Computed values

Pt6CuSb [Fm-3m]
functional: LDA
volume per atom: 15.0 Å³ per atom

Rb4Na2PAs [P-6m2]
functional: LDA
volume per atom: 31.9 Å³ per atom

monoclinic HfH₂Se₂ [No. 12]
functional: HSE06+D3(BJ)
volume per atom: 19.9 Å³ per atom

tetragonal Fr₂WOCl₅ [No. 107], +1% biaxial strain in the (001) plane
functional: HSE06
volume per atom: 33.2 Å³ per atom

trigonal In₃BN₃P [No. 156], -1% biaxial strain in the (11-20) plane
functional: HISS
volume per atom: 14.2 Å³ per atom

triclinic GaBr₂I [No. 2], at 8 GPa
functional: r2SCAN+D3(BJ)
volume per atom: 26.0 Å³ per atom

tetragonal Ca₂CdWO₆ [No. 87], at 6 GPa
functional: PBEsol
volume per atom: 12.2 Å³ per atom

monoclinic Co₂CuAl₂ [No. 8]
functional: PET-OMat-S (machine-learned potential)
volume per atom: 12.4 Å³ per atom

MoN [P63/mmc]
functional: r2SCAN+D3(BJ)
volume per atom: 9.9 Å³ per atom
measured: MoN (P63mc): volume 10.01 Å³/atom (diffraction)

Cu3O [P-31m], at 12 GPa
functional: HISS
volume per atom: 10.2 Å³ per atom

BaAu2As2 [P21/m]
functional: r2SCAN
volume per atom: 23.2 Å³ per atom

BaWF6 [P312]
functional: SCAN+rVV10
volume per atom: 18.4 Å³ per atom

ZrOHI [R-3m]
functional: r2SCAN+D3(BJ)-ATM
volume per atom: 16.0 Å³ per atom

hexagonal AuBeAs [No. 186]
functional: AM05
volume per atom: 16.8 Å³ per atom

tetragonal NiPtAl₄ [No. 123]
functional: PBEsol
volume per atom: 16.0 Å³ per atom

SnWMoS6 [Cm], +2% uniaxial strain along [010]
functional: SCAN+rVV10
volume per atom: 20.0 Å³ per atom

scheelite-type ScVO₄, -0.75% biaxial strain in the (001) plane
functional: HSE06
volume per atom: 10.3 Å³ per atom
measured: unstrained ScVO4 (I41/amd): volume 11.79 Å³/atom (296 K, diffraction)

Hf3C2N [P-3m1]
functional: HSE06
volume per atom: 12.2 Å³ per atom

triclinic AlIn₃S₂Se₄ [No. 1]
functional: PBEsol
volume per atom: 26.9 Å³ per atom

cubic Mg₂C [No. 225], +2.25% biaxial strain in the (110) plane
functional: PET-OMat-S (machine-learned potential)
volume per atom: 14.1 Å³ per atom

tetragonal TiRh₂Al₃ [No. 123]
functional: r2SCAN
volume per atom: 14.2 Å³ per atom

rhombohedral IrPt [No. 166]
functional: r2SCAN
volume per atom: 14.8 Å³ per atom

rhombohedral Y₆TeO₁₂ [No. 148]
functional: PBEsol
volume per atom: 13.4 Å³ per atom

tetragonal Hf₄PtAg [No. 123]
functional: MACE-MPA-0 (machine-learned potential)
volume per atom: 20.0 Å³ per atom